r2SCAN+D3(BJ)-ATM gives a 2D sheet of niobium telluride (Nb2Te) [P4/nmm, #129] (1 layer) a theoretical band gap of 0.00 eV.
HSE12s+SOC gives a (110)-oriented surface of Pt-Cu-Al compound Pt3CuAl2 [P4/mmm, #123] (8.0 Å film) a theoretical band gap of 0.00 eV.
r2SCAN+rVV10 predicts that scandium cobalt titanium silicide (ScCoTiSi2) [C2/m, #12] has a theoretical band gap of 0.00 eV.
PBEsol gives a (100)-oriented surface of ScGeSe [P4/nmm, #129] (11.0 Å film) a theoretical band gap of 0.00 eV.
HSE06 gives MgSc2Se4 (magnesium scandium selenide) [P-42m, #111] a theoretical band gap of 3.18 eV. Experiment gives MgSc2Se4 (Fd-3m) a band gap of 2.3 eV (powder, optical absorption).
HSEsol+SOC predicts that a (100)-oriented surface of magnesium cadmium sulfide (MgCd2S3) [Cmc21, #36] (18.4 Å film) has a theoretical band gap of 2.97 eV.
LDA predicts that a (100)-oriented surface of AgBiSTe [P4/nmm, #129] (7.0 Å film) has a theoretical band gap of 0.00 eV.
r2SCAN+rVV10 predicts that a (110)-oriented surface of Ti-Co-Ga compound Ti2CoGa [P4/mmm, #123] (7.8 Å film) has a theoretical band gap of 0.00 eV.